Simulation summary

| Formula | Space group | System | Theory | Remark | Result | expt. |
|---|---|---|---|---|---|---|
| PdIn | No. 194 | - | r2SCAN | - | ΔH_f -0.50 eV per atom | PdIn (Pm-3m): formation enthalpy = -122.8 kJ/mol (powder, 320 K, liquid-tin solution calorimetry) |
| LaAlO3 | Imma | - | HSE06 | without LO-TO splitting | highest phonon wavenumber at q = 0 (without LO–TO splitting) 772 cm^-1 | - |
| Ru3Pt | No. 221 | in the Fe3Pt lattice | HSE06 | - | lowest optical phonon frequency at Γ (imaginary shown as negative) 143.6 cm^-1 | - |
| thortveitite-type In2Si2O7 | - | under uniaxial strain of +1% in the [001] direction | r²SCAN+D3(BJ) | - | mean atomic volume 11.9 A^3/atom | unstrained In2Si2O7 (C2/m): volume = 11.89 Å³/atom (300 K, diffraction) |
| BaLaAg2Sb2 | No. 164 | - | r2SCAN | - | ΔH_f -0.89 eV per atom | - |
| ScRhNiGa | F-43m | - | HSE06 | - | lowest optical phonon frequency at Γ (imaginary shown as negative) 141.3 cm^-1 | - |
| InGaAlAs3 | No. 9 | - | r2SCAN | without LO-TO splitting | highest phonon wavenumber at q = 0 (without LO–TO splitting) 355 cm^-1 | - |
| Lu2BiAsO8 | No. 5 | (001) in-plane biaxial strain of -2.4% | r2SCAN | - | out-of-plane strain ε_⊥ for the (001) orientation 2.121 % | - |
| Ru2CuAl3 | Cmmm | - | optB88-vdW | - | mean atomic volume 13.4 A^3/atom | - |
| Cs2GeF2Cl4 | No. 139 | - | r2SCAN | - | mean atomic volume 28.4 A^3/atom | - |
| Ba4BiAsO8 | Cmmm | -0.75% uniaxial strain along [100] | r²SCAN-L | - | energy difference ΔE with respect to the unstrained lattice 0.470 meV atom⁻¹; uniaxial stress (tension positive) -0.962 GPa | - |
| HfAg5 | No. 123 | - | PBEsol | - | bulk modulus B 118 GPa | - |
| Al5P2AsSb2 | No. 119 | - | PBEsol | - | bulk modulus B 69 GPa | - |
| MoCu2Al | No. 10 | - | LDA | - | density of states within about 0.2 eV of the Fermi energy 0.494 states/eV per atom; mean Fermi velocity ⟨v_F⟩ 3.679 10⁵ m/s | - |
| Al5P2As3 | I-4m2 | at 3 GPa | r2SCAN | without LO-TO splitting | highest phonon wavenumber at q = 0 (without LO–TO splitting) 467 cm^-1 | - |
| Zn2OS | No. 8 | - | evGW0@r²SCAN | - | calculated VBM–CBM gap 2.53 eV | ZnO0.5S0.5 (alloy): band gap = 2.6 eV (films by pulsed laser deposition and ALD) |